Within LAK, AuCl2Cs4H (P2/m, monoclinic) is found to have an electron band mass of 0.50 m₀.
Within PBEsol, Cd8S2Se3Te3 (P1, triclinic) is found to have an electron band mass of 0.07 m₀.
Within PBEsol, Fe2O6Sr (P-31m, trigonal) (lattice parameters set to SrRu2O6 values) (remark: without LO-TO splitting) is found to have a highest-frequency Γ mode without LO–TO splitting of 631 cm^-1.
Cd2N4SiSn (I-4, tetragonal) was studied in r2SCAN (remark: doubtful), where its static dielectric constant κ equals 11.8.
Within r2SCAN, NaInGeO4 (I-4) is found to have a G_VRH of 17.74 GPa, a Hill-averaged Young's modulus of 47.44 GPa, a c11 of 86.53 GPa, a c12 of 39.08 GPa and a c13 of 39.40 GPa.
Pt3S2Se4 (P-3m1) was studied in LDA (VWN), where its calculated band gap equals 0.00 eV.
AgAlSe2 (silver aluminum selenide) (P3m1, trigonal) (ε_[1-100] = +1.5%, uniaxial) was studied in HSE06, where its lowest q = 0 optical phonon frequency ν_opt (minus sign if imaginary) equals 35.78 cm^-1.
Cu2LaS4Y (P-3m1, trigonal) (+0.75% equibiaxial strain in (11-20)) was studied in r2SCAN (remark: without LO-TO splitting), where its highest-frequency Γ mode without LO–TO splitting equals 425 cm^-1.
Within Stillinger-Weber (force field), Hg5Zn2Se7 (I-4m2) is found to have a volume per atom of 26.5 Å3/atom.
LiNbO3-type zinc metagermanate was studied in r²SCAN+D3(BJ)-ATM, where its volume per atom equals 9.4 Å3/atom.
CaO (P63/mmc) (+1.5% biaxial strain in the (0001) plane) was studied in PBEsol (remark: without LO-TO splitting), where its highest-frequency Γ mode without LO–TO splitting equals 511 cm^-1. In experiments on unstrained CaO (Fm-3m), the highest zone-centre phonon is 295 cm⁻¹ (infrared dielectric response).
antiperovskite Sr3PbO (Pm-3m) (-2% biaxial strain in the (110) plane) was studied in PBEsol, where its volume per atom equals 26.0 Å3/atom. Measurements on unstrained Sr3PbO (Pm-3m) find a volume of 27.32 Å³/atom (diffraction).
Ba2MnTeO6 (Fm-3m) was studied in HSE06 (remark: not the ground state), where its a-axis length equals 8.220 Å, its volumetric mass density equals 6.616 g/cm3 and its mean distance to the closest neighbouring atom equals 2.150 Å. In the lab, it shows a = 8.19 Å (cubic ordered perovskite).
Nb2V (Cmmm, orthorhombic) was studied in PBEsol, where its bulk modulus B0 equals 182 GPa.
Within SCAN+rVV10, Al3As3GaSb (R3m, rhombohedral) (ε_[1-100] = -3.6%, uniaxial) is found to have an E_strain of 10.76 meV per atom and a longitudinal stress in uniaxial tension (+) or compression (−) of -4.046 GPa.
Fe2NNiZn (P4/mmm, tetragonal) was studied in r2SCAN, where its volume per atom equals 10.8 Å3/atom.